Calculated properties

| compound | space group | system | method | remark | result | experimental value |
|---|---|---|---|---|---|---|
| Si$_{2}$GeO$_{6}$ | C222 | - | PBE | doubtful: it includes the strain energy of another functional's geometry | mixing enthalpy with respect to P6222 SiO$_{2}$ and P6222 GeO$_{2}$ 6.689 meV/atom | - |
| MoVS$_{2}$Te$_{2}$ | P3m1 | neutral antisite vanadium on the Mo sublattice, 24-atom supercell | PBE+D3(BJ) | - | mean outward relaxation of the nearest neighbours around the defect -0.049 Å; displacement d$_{max}$ of the most displaced host atom 0.057 Å | - |
| (11-20)-oriented CoAlO$_{3}$ surface | R-3 | film 7.2 angstroms in thickness | PBEsol | - | electron affinity (EA) 5.78 eV | - |
| (100)-oriented TaVNbWO$_{8}$ surface | Imm2 | film 10.0 angstroms in thickness | PBEsol | - | E$_{vac}$ − E$_{F}$ 4.00 eV | - |
| (110)-oriented PdBiSb surface | P-1 | film 9.4 angstroms in thickness | PBE | - | γ$_{surf}$ 0.48 J/m2 | - |
| Zr$_{3}$TiC$_{4}$ | Pm-3m | neutral C-site vacancy (next to 6 Zr), relative to the pure elements, supercell of 32 atoms | SevenNet-0 (machine-learned potential) | - | ΔE$_{f}$ 1.49 eV | - |
| NaBiH6 | R-3 | neutral Bi-on-Na antisite, under -1.5% of biaxial strain in the (0001) plane, 32-atom cell | r2SCAN | - | near-Fermi-level density of states (DOS, window half-width ≈ 0.4 eV) 0.110 states/eV per atom | - |
| W2MoN3 | P-6m2 | (11-20) surface, 4.3 Å film | PBEsol | - | E$_{vac}$ − E$_{F}$ 4.38 eV | - |
| (001)-oriented magnesium oxide surface | - | film 8.3 angstroms in thickness | PBEsol | - | electron affinity (EA) 1.34 eV | MgO (Fm-3m): electron affinity = 1.2 eV |
| tetragonal BaNi2As2 | I4/mmm | - | PBEsol | - | mean atomic volume 19.3 Å³/atom | - |
| TiSnO$_{4}$ | P2$_{1}$/c | - | PBEsol | - | mean interatomic distance between tin and its 6 nearest neighbouring atoms 2.090 Å; mean interatomic distance between titanium and its 6 nearest neighbouring atoms 1.985 Å | - |
| fcc scandium | - | - | r2SCAN | - | lattice parameter along the a axis 4.647 Å; D$_{calc}$ 2.976 g/cm^3; mean nearest-neighbor separation 3.286 Å; mean interatomic distance between scandium and its 12 nearest neighbouring atoms 3.286 Å | a = 4.541 Å (diffraction); Sc (hexagonal, P63/mmc): density = 2.99 g/cm³ (298 K) |
| BaSrZr$_{2}$O$_{6}$ | P4/mmm | - | PBEsol | - | D$_{calc}$ 5.839 g/cm^3; lattice parameter c 4.151 Å; mean interatomic distance between zirconium and its 6 nearest neighbouring atoms 2.076 Å | - |
| NaLiNb$_{2}$O$_{6}$ | R3 | - | GW (G0W0 from PBE) | - | theoretical VBM–CBM gap 4.62 eV | - |
| (110)-oriented CoPdGeSi surface | P4mm | film 9.3 angstroms in thickness | PBE | - | E$_{vac}$ − E$_{F}$ 4.72 eV | - |
| (010)-oriented Na$_{2}$MnCl$_{4}$ surface | Pbam | film 17.6 angstroms in thickness | PBEsol | - | electron affinity (EA) 3.30 eV | - |